{"compound": "Nb4W5Ta", "space_group": "P4/mmm, tetragonal", "method": "r²SCAN", "remark": "doubtful: two programs disagree under PBEsol", "refractive index at 589 nm": 2.884, "k at 589 nm": 3.188}
{"compound": "Sr2Au10AlGa", "space_group": "P-4m2", "method": "r²SCAN", "remark": "doubtful", "refractive index at 589 nm": 2.385, "k at 589 nm": 3.736}
{"compound": "In5Bi3S3", "space_group": "Pmm2, orthorhombic", "method": "GGA-PBEsol", "remark": "doubtful", "refractive index at 589 nm": 3.176}
{"compound": "Hf5Si3", "space_group": "P63/mcm", "method": "GGA-PBEsol", "remark": "doubtful: two programs disagree under PBEsol", "refractive index at 589 nm": 3.477, "k at 589 nm": 3.132}
{"compound": "orthorhombic CV2", "method": "GGA-PBEsol", "refractive index at 589 nm": 3.625, "refractive index at 193 nm": 1.830, "k at 193 nm": 2.946}
{"compound": "NiPt3Si8", "space_group": "Pm-3m, cubic", "method": "LAK", "remark": "doubtful", "refractive index at 589 nm": 3.175, "k at 589 nm": 1.332}
{"compound": "Pb6S2SeTe3", "space_group": "C2/m, monoclinic", "system": "(001) biaxial strain, ε = +1.5%", "method": "MN12-SX", "remark": "doubtful", "refractive index at 589 nm": 5.647}
{"compound": "Ti4Co3IrSb4", "space_group": "P-43m, cubic", "method": "r²SCAN", "remark": "doubtful: two programs disagree under PBEsol", "refractive index at 589 nm": 6.691, "k at 589 nm": 2.562}
{"compound": "V4Mo3Ru", "space_group": "P4/mmm", "method": "GGA-PBEsol", "remark": "doubtful: two programs disagree under PBEsol", "refractive index at 589 nm": 3.514, "k at 589 nm": 3.773, "k at 193 nm": 2.583}
{"compound": "K2SnSeTe", "space_group": "P21/m, monoclinic", "method": "GGA-PBEsol", "refractive index at 589 nm": 2.700, "k at 589 nm": 0.605, "refractive index at 193 nm": 1.258, "k at 193 nm": 1.446}
{"compound": "NbCo4Ti5", "space_group": "P4/mmm, tetragonal", "method": "r²SCAN", "remark": "doubtful: two programs disagree under PBEsol", "refractive index at 589 nm": 3.848, "k at 193 nm": 2.299}
{"compound": "Ga4SbBi3", "space_group": "P-43m, cubic", "method": "SCAN", "remark": "doubtful", "refractive index at 589 nm": 3.422}
{"compound": "ZnGeN2", "space_group": "R-3m", "method": "GGA-PBEsol", "remark": "doubtful: two programs disagree under PBEsol", "refractive index at 589 nm": 3.110, "k at 193 nm": 1.492, "lab value": "ZnGeN2 (alloy, P63mc): refractive index = 2.35 (film, at 632.8 nm, rutile prism coupling)"}
{"compound": "Mn2FePtPd2", "space_group": "P4mm, tetragonal", "method": "GGA-PBEsol", "remark": "not the ground state; doubtful: two programs disagree under PBEsol", "refractive index at 589 nm": 2.872}
{"compound": "ReFe4Co4Ni", "space_group": "P4mm, tetragonal", "method": "r²SCAN", "remark": "doubtful", "refractive index at 589 nm": 3.321, "k at 589 nm": 3.681}
{"compound": "Ta3C", "space_group": "Cmcm", "method": "GGA-PBEsol", "remark": "doubtful: two programs disagree under PBEsol", "refractive index at 589 nm": 3.462, "k at 589 nm": 3.067, "k at 193 nm": 2.574}
{"compound": "CuPdCo2O4", "space_group": "P2/m, monoclinic", "method": "GGA-PBEsol", "remark": "doubtful", "refractive index at 589 nm": 3.202}
{"compound": "V2Al", "space_group": "Cmcm, orthorhombic", "method": "GGA-PBEsol", "refractive index at 589 nm": 3.505, "refractive index at 193 nm": 1.516, "k at 193 nm": 2.140}
{"compound": "NbIr", "space_group": "P4/mmm, tetragonal", "system": "ε_[001] = -2%, uniaxial", "method": "r²SCAN", "remark": "doubtful: two programs disagree under PBEsol", "refractive index at 589 nm": 4.836, "k at 589 nm": 2.955}
{"compound": "Au6Al", "space_group": "R-3, rhombohedral", "system": "pressurized to 10 GPa", "method": "GGA-PBEsol", "remark": "doubtful", "refractive index at 589 nm": 0.884}
{"compound": "MoCo4Cu", "space_group": "I422, tetragonal", "method": "r²SCAN", "remark": "doubtful: two programs disagree under PBEsol", "refractive index at 589 nm": 4.019, "k at 589 nm": 3.926, "k at 193 nm": 2.302}
{"compound": "Hf2V3Cu", "space_group": "R-3m, rhombohedral", "method": "r²SCAN", "remark": "doubtful: two programs disagree under PBEsol", "refractive index at 589 nm": 2.679, "k at 589 nm": 3.829, "k at 193 nm": 2.308}
{"compound": "MoTe2", "space_group": "P-6m2, hexagonal", "system": "pressurized to 2 GPa", "method": "AK13", "remark": "doubtful", "refractive index at 589 nm": 4.151, "lab value": "MoTe2 (2H, P63/mmc) at ambient pressure: refractive index = 4.84 (at 1550 nm, in the basal plane, spectroscopic ellipsometry)"}
{"compound": "TiIr", "space_group": "Pmma, orthorhombic", "method": "GGA-PBEsol", "remark": "doubtful: two programs disagree under PBEsol", "refractive index at 589 nm": 3.886, "k at 589 nm": 3.536, "k at 193 nm": 2.444}